Simulation summary

Tl2ThCl6 [P-3m1]
functional: r²SCAN+rVV10
volume: 29.4 Å³/atom

half-Heusler HfOsTe
functional: rev-vdW-DF2
volume: 20.9 Å³/atom

Rb5Sb4 [C2/m]
functional: r²SCAN+rVV10
volume: 43.1 Å³/atom

NaTa(BO3)2 [R-3c]
functional: r2SCAN meta-GGA
volume: 11.2 Å³/atom

Li3CoN2 [Immm]
functional: r2SCAN meta-GGA
volume: 9.1 Å³/atom

KNO3 [Pmmn]
functional: r2SCAN meta-GGA
volume: 13.6 Å³/atom
experimental value: KNO3 (R3m): volume = 15.92 Å³/atom (diffraction)

SrCaAg2P2 [P-3m1]
functional: r²SCAN+rVV10
volume: 21.7 Å³/atom

Nb2CI2 [P-3m1]
functional: r²SCAN+rVV10
volume: 21.3 Å³/atom

SrMg2Ag [Cmcm]
functional: DFT (PBE)
volume: 27.3 Å³/atom

IrZn [C2/m]
functional: r2SCAN meta-GGA
volume: 13.9 Å³/atom

KSCN [Ima2]
functional: r2SCAN meta-GGA
volume: 22.0 Å³/atom
experimental value: KSCN (Pbcm): volume = 20.93 Å³/atom (diffraction)

CaAlNbO5 [C2/c]
functional: r²SCAN+rVV10
volume: 12.4 Å³/atom

CsAcGeTe4 [P21]
functional: r²SCAN+rVV10
volume: 40.1 Å³/atom

Li2CuAl [F-43m]
functional: r²SCAN+rVV10
volume: 13.5 Å³/atom

AuAlO2 [I-4m2]
functional: vdW-DF-cx
volume: 13.7 Å³/atom

LiAs3O4Cl2 [P21]
functional: r²SCAN+rVV10
volume: 16.2 Å³/atom

AgO [P6222]
functional: r2SCAN meta-GGA
volume: 13.0 Å³/atom
experimental value: AgO (C2/c): volume = 13.33 Å³/atom (diffraction)

Sc2TlC [P63/mmc]
functional: r2SCAN meta-GGA
volume: 18.6 Å³/atom

Ba2BiVO6 [Cmc21]
functional: r2SCAN meta-GGA
volume: 18.9 Å³/atom

AgBiS2 [R-3m]
functional: r²SCAN+rVV10
volume: 21.9 Å³/atom
experimental value: AgBiS2 (P-3m1): volume = 22.79 Å³/atom (diffraction)

TlCl3 [C2/m]
functional: r²SCAN+rVV10
volume: 27.7 Å³/atom

CaTiOF4 [Pc]
functional: r2SCAN meta-GGA
volume: 13.9 Å³/atom

NbSeBr [P63mc]
functional: r²SCAN+D4
volume: 22.7 Å³/atom

ScNiAsH [P3m1]
functional: DFT (PBE)
volume: 12.5 Å³/atom